DFT results

| crystal | space group | case | functional | result | observed |
|---|---|---|---|---|---|
| Li2ZnBr2Cl2 | Cmm2 | - | r2SCAN meta-GGA | highest zone-center phonon frequency of the computed cell 369.2 cm-1; mixing energy relative to Li<sub>2</sub>ZnBr<sub>4</sub> and Li<sub>2</sub>ZnCl<sub>4</sub> in the P-42m structure 0.444 meV/atom | - |
| calcium pyrovanadate (Ca<sub>2</sub>V<sub>2</sub>O<sub>7</sub>) | P-1 | +3% strain along [010], no Poisson relaxation | HSE06 hybrid DFT | theoretical band gap E<sub>g</sub> 4.50 eV | unstrained Ca2V2O7 (P-1): band gap = 2.67 eV (powder, UV-visible absorption edge) |
| chalcopyrite zinc tin phosphide | - | +2.4% biaxial (100) strain at constant perpendicular cell length | r2SCAN meta-GGA | average nearest-neighbor distance 2.457 Å; minimum first-shell distance around Sn 2.555 Å; maximum distance from Sn to its first-shell neighbors 2.556 Å | - |
| ordered Ge<sub>0.125</sub>Si<sub>0.875</sub> | P3m1 | in the SnSi<sub>7</sub> lattice | r2SCAN meta-GGA | average nearest-neighbor distance 2.411 Å; ⟨d<sub>NN</sub>⟩ (Ge site, 4-fold coordination) 2.436 Å | - |